Simulation summary

As measured, MnTe (P63/mmc) has an ordered moment of 4.62 μB (single crystal, for Mn, 2 K, single-crystal neutron diffraction).
Task: estimate the optB88-vdW+U+SOC result for manganese telluride (Cmc2_1).
Answer: largest single-site spin moment (m_max) 4.487 μB and magnitude of the largest atomic orbital magnetic moment 0.018 μB

Q: What does WC give for Na2LiInI4 (I4/mmm)?
A: The CBM effective mass is 0.22 mₑ.

Measurements on unstrained Ga2O3 (β, C2/m) find a smallest direct gap of 4.9 eV (ARPES).
Task: estimate the WC result for gallium oxide (Pbcn) ((010) biaxial strain, ε = +1%).
Answer: computed direct band gap 2.621 eV

Q: What does GGA-PBEsol give for ScCo2Zr (Fm-3m)?
A: The density of electronic states g(E) within roughly 0.2 eV on either side of the Fermi level is 0.648 states/eV per atom, the mean carrier speed at the Fermi energy is 3.794 10⁵ m/s, the near-E_F spin polarization is 17.83 % and the largest single-site spin moment (m_max) is 0.703 μB.